Calculated properties

Task: estimate the r2SCAN result for wurtzite CdS [P63mc].
Answer: volume per atom 25 A^3/atom
Experimentally, it has a volume of 25.12 Å³/atom (diffraction).

Q: What does PBE give for Ta3Mo3N4 [No. 99] (+2.25% shear strain between [110] and [001])?
A: The average nearest-neighbor distance is 2.174 Å, the shortest Ta–neighbor distance in the first coordination shell is 2.175 Å and the first-shell Ta bond distance (max.) is 2.284 Å.